Simulation summary

HSE06+D3 predicts that orthorhombic osmium tetrachloride (OsCl₄) [Cmmm, orthorhombic] has a volume per atom of 25 Å3/atom.
mBEEF predicts that trigonal V₂ZrHfN₄ [P3m1, trigonal] has a DOS within ~0.2 eV of EF of 0.367 states/eV per atom, a spin polarization P close to the Fermi level of -4.34 % and a largest local spin magnetic moment μ_spin of 1.740 μB.
WC gives rhombohedral HgCd₆Te₇ [R3m, rhombohedral] (remark: doubtful: it includes the strain energy of another functional's geometry) a heat of formation of -0.2 eV/atom.
HSE06+D3 predicts that TiSn2S4Se2 [Cm] has an avg. NN distance at the Ti site (6 neighbors) of 2.481 Å.
r²SCAN+D3(BJ) predicts that SbCl5 [P21/c] (at 4 GPa) (remark: without LO-TO splitting) has an ω_max(Γ) of 407 cm^-1.
HSE gives rhombohedral LAO [R3̄c, rhombohedral] a volume per atom of 11 Å3/atom. As measured, it has a volume of 10.85 Å³/atom (diffraction).
r²SCAN+D3(BJ) predicts that trigonal Hf₃S₅Te [P3m1, trigonal] (+3.6% biaxial strain in the (0001) plane) (remark: doubtful: the gap is so narrow that the bands may be crossed or inverted) has a computed minimum vertical band gap of 0.443 eV.
GGA-PBEsol predicts that monoclinic Sn₂Cu₂Te₃ [P2₁/c, monoclinic] has a density of 7.266 g/cm³, an average nearest-neighbor distance of 2.699 Å, an a-axis length of 6.565 Å, a unit-cell parameter b of 8.562 Å, a unit-cell parameter c of 7.140 Å and a lattice angle β of the conventional cell of 121.7 °.
mBEEF predicts that Te2SeSO8 [Cm] (-0.8% uniaxial strain along [100]) has a hole effective mass (harmonic mean over directions) of 3.404 m0.
GGA-PBEsol predicts that KZrS2 [R-3m] has a heat of formation of -1.6 eV/atom.
GGA-PBEsol predicts that InAsSTe2 [Imm2] has a heat of formation of -0.1 eV/atom.
GGA-PBEsol predicts that tetragonal Sn₄Ti₅Hf [P4/m, tetragonal] (+0.75% biaxial strain in the (001) plane) has a volume per atom of 19 Å3/atom.